β-quartz germanium(IV) oxide / r2SCAN (remark: doubtful) / directionally averaged hole effective mass (harmonic mean): 3.528 m_0
Fe2Ni3 in No. 166, +1.5% (0001) biaxial strain, out-of-plane dimension fixed / PBE / net magnetic moment μ: 1.40 μB per atom [measured: unstrained Fe0.4Ni0.6 (alloy, Fm-3m): saturation moment per atom 1.5 μB (magnetisation)]
PtNiSi2 in No. 26 / LDA / N(E) within ~0.2 eV of EF: 0.239 states/eV per atom
antiperovskite MgCo3C in No. 221 / PW91 / largest local magnetic moment (spin contribution): 0.392 μB
ordered Hf0.5Zr0.5Cl4 in No. 3, under biaxial strain of -1.5% in the (001) plane / PBE+D3(BJ) (remark: doubtful) / directionally averaged hole effective mass (harmonic mean): 1.944 m_0
fluorite calcium difluoride, +2% (001) biaxial strain, out-of-plane dimension fixed / PBE0@PBE / calculated lowest direct band-gap energy E_dir: 10.24 eV [measured: unstrained CaF2 (fluorite, Fm-3m): smallest direct gap 11.7 eV (single crystal, Γ15-Γ1 interband transition, above exciton peak, reflection spectra)]
tetranickel nitride in No. 215, lattice fixed to that of Mn4N / revPBE / N(E) within ~0.2 eV of EF: 0.893 states/eV per atom
YRu4Al8 in No. 139 / PET-OMat-S (machine-learned potential) / elastic constant C44: 60.85 GPa / ν_VRH: 0.284 / isotropic aggregate VP: 6.308 km/s / polycrystalline transverse sound velocity: 3.466 km/s / θD from elastic constants: 456.6 K